First-principles data

With HSEsol, we obtain for trigonal LaLuO3 (lanthanum lutetium oxide) (space group P3m1) a computed bandgap of 5.30 eV. As measured, LaLuO3 (perovskite, Pnma) has an optical gap of 5.6 eV.
With DFT-PBEsol, we obtain for Na5LiF6 (space group P-3m1) a computed bandgap of 6.07 eV.
Calculations on tetragonal S2Sc2Se (space group I-4m2) (1.5 GPa) with WC yield a computed bandgap of 0.29 eV.
With WC, we obtain for Fe2P (space group P4/nmm) a computed bandgap of 0.00 eV. Experiment gives Fe2P (P-62m) a band gap of 0 eV (metallic, no gap).
With DFT-PBE, we obtain for YHf2Zr (space group Pmm2) (+3.6% uniaxial strain along [001], other dimensions held) a computed bandgap of 0.00 eV.
Calculations on hexagonal MoSSe (space group P-6m2) (uniaxial [1-100] strain of -2.4%, laterally clamped) with GW (G₀W₀@PBEsol) yield a computed bandgap of 1.06 eV. As measured, MoSSe (P3m1) has an optical gap of 1.78 eV (film, 1 layer, 0 K, photoluminescence of the neutral exciton).
With r2SCAN+rVV10, we obtain for rhombohedral silver antimony telluride a computed bandgap of 0.00 eV. Experimentally, AgSbTe2 (alloy, Fm-3m) has a band gap of 0.38 eV (infrared diffuse reflectance edge).
With HSE06@PBE, we obtain for monoclinic GeN4SiZn2 (space group P21) a computed bandgap of 4.36 eV.